DFT results

DFT (PBEsol) predicts that Hg2In (I4/mmm) has a volume of 24 Å³/atom. DFT (PBE) predicts that AsO7SbSi (P6_3) has a volume of 14 Å³/atom. PET-OMAD-S (machine-learned potential) gives ordered Pt2Ge0.5Si0.5 (C2/m) a volume of 16 Å³/atom. PET-OMat-S (machine-learned potential) predicts that B2CFeLuNi (I-4m2) has a volume of 11 Å³/atom. PET-OMAD-S (machine-learned potential) predicts that HfTi2MoN2 (C2) has a volume of 13 Å³/atom. GFN1-xTB (tight binding) predicts that AgCl2Cu (P-4m2) has a volume of 24 Å³/atom. PBE+D3 gives α-quartz SiO2 (P3121) a volume of 12 Å³/atom. Experimentally, it has a volume of 12.57 Å³/atom (diffraction). PBE+D3(BJ) predicts that aluminum monoxycarbide (Al2CO) (R3m) has a volume of 11 Å³/atom.